Calculated properties

Q: What does DFT-PBEsol give for the (10-10) surface of ZrN in P63/mmc (8.2 Å film)?
A: The vacuum work function is 3.97 eV.
Measurements on ZrN (Fm-3m) find a work function of 3.9 eV.

Q: What does DFT-PBE give for AgCuPdSn(100) in Pmn2₁, orthorhombic (9.0 Å thick)?
A: The vacuum work function is 4.52 eV.

Q: What does DFT-PBE give for the (110) surface of NbO in Pm-3m (4.0 Å film)?
A: The vacuum work function is 3.15 eV.

Q: What does WC give for D019 Al₃La(0001) (9.2 Å thick) (remark: doubtful)?
A: The vacuum work function is 3.27 eV.

Task: estimate the vdW-DF-cx result for a sheet of graphite (C) in P63/mmc (4 layers).
Answer: vacuum work function 4.40 eV
Experiment gives C (graphene, P63/mmc) a work function of 4.5 eV (monolayer, UPS).

Task: estimate the vdW-DF-C09 result for a sheet of PdTa2S2Se4 in C2/m (2 layers).
Answer: vacuum work function 5.43 eV

Task: estimate the rev-vdW-DF2 result for the (110) surface of B2 HfCo in Pm-3m (11.0 Å film) (remark: not the ground state).
Answer: vacuum work function 4.17 eV

Q: What does DFT (LDA) give for AlSiY(110) in Cmcm, orthorhombic (14.9 Å thick)?
A: The vacuum work function is 4.21 eV.

Q: What does revPBE give for Ag₂Pd(001) in Immm, orthorhombic (8.6 Å thick)?
A: The vacuum work function is 4.14 eV.

Q: What does PW91 give for β-Sn-type InSb(100) (5.8 Å thick)?
A: The vacuum work function is 4.49 eV.
As measured, InSb (F-43m) has a work function of 4.77 eV (300 K, photoelectric emission).

Q: What does DFT-PBE give for the (100) surface of ZrTiSi2 in Pmn21 (5.6 Å film)?
A: The vacuum work function is 3.87 eV.

Task: estimate the r²SCAN+rVV10 result for an isolated sheet of NbSe₄W in C2/m, monoclinic (2 layers thick).
Answer: vacuum work function 5.60 eV

Task: estimate the DFT-PBEsol result for GeSbZr(101) in P4/nmm, tetragonal (13.8 Å thick).
Answer: vacuum work function 4.58 eV

Task: estimate the DFT-PBEsol result for CNTi₂(001) in Pmmn, orthorhombic (12.0 Å thick).
Answer: vacuum work function 3.95 eV

Q: What does DFT-PBEsol give for GeTiY(100) in P4/nmm, tetragonal (4.0 Å thick)?
A: The vacuum work function is 3.24 eV.

Q: What does DFT-PBEsol give for the (100) surface of Ni2GeSi in Pmn21 (10.1 Å film)?
A: The vacuum work function is 4.79 eV.

Task: estimate the WC result for CuZn(10-10) in R-3m, rhombohedral (3.8 Å thick).
Answer: vacuum work function 4.19 eV

Task: estimate the DFT-PBE result for the (11-20) surface of Ti2Sn in P63/mmc (4.7 Å film).
Answer: vacuum work function 3.92 eV

Task: estimate the DFT-PBEsol result for lead on the antimony site in a sheet of BiSbTe₃ (25% Pb-doped, at an in-plane biaxial strain of +3%).
Answer: vacuum work function 5.27 eV

Q: What does DFT-PBE give for a (001)-oriented film of GeSiW (~12 Å slab cut parallel to the {110} planes of the tetragonal parent structure)?
A: The vacuum work function is 4.34 eV.

Q: What does DFT (LDA) give for GeSiTi(110) in F222, orthorhombic (4.3 Å thick)?
A: The vacuum work function is 3.97 eV.

Task: estimate the optB86b-vdW result for the (100) surface of NiSi2P3 in Imm2 (10.5 Å film).
Answer: vacuum work function 5.41 eV

Task: estimate the DFT-PBEsol result for GeSiSn₂(010) in Cm, monoclinic (5.5 Å thick).
Answer: vacuum work function 4.30 eV

Q: What does DFT (LDA) give for an isolated sheet of MoS₄Ta in Pm, monoclinic (1 ML)?
A: The vacuum work function is 6.20 eV.

Task: estimate the DFT-PBE result for Cu₃Ni(111) in Pm-3m, cubic (4.1 Å thick).
Answer: vacuum work function 4.98 eV

Task: estimate the DFT-r2SCAN result for Al₂NiPt(100) in Pmn2₁, orthorhombic (8.2 Å thick).
Answer: vacuum work function 4.77 eV

Q: What does DFT-r2SCAN give for CoNiSi₄(001) in C2/m, monoclinic (6.4 Å thick)?
A: The vacuum work function is 5.01 eV.

Q: What does DFT (LDA) give for aluminum on the germanium site in a sheet of GeSe (in-plane εxx = εyy = +0.75%, 1/16 substitution)?
A: The vacuum work function is 4.71 eV.

Task: estimate the r²SCAN+rVV10 result for Mo₂Nb(10-10) in P-3m1, trigonal (15.5 Å thick).
Answer: vacuum work function 4.06 eV

Task: estimate the DFT-PBEsol result for MoNaOS(11-20) in R3m, rhombohedral (7.6 Å thick).
Answer: vacuum work function 2.74 eV

Q: What does rVV10 give for WC-type NNb(11-20) (4.4 Å thick)?
A: The vacuum work function is 4.10 eV.
When NNb (phase not stated) is measured, the work function is 3.92 eV.

Q: What does DFT-r2SCAN give for the (311) surface of CoCu2 in Fm-3m (8.2 Å film) (remark: doubtful: the cells may differ in a second way, such as a distortion that only some of them made, so their differences needn't come from the stated change)?
A: The vacuum work function is 4.29 eV.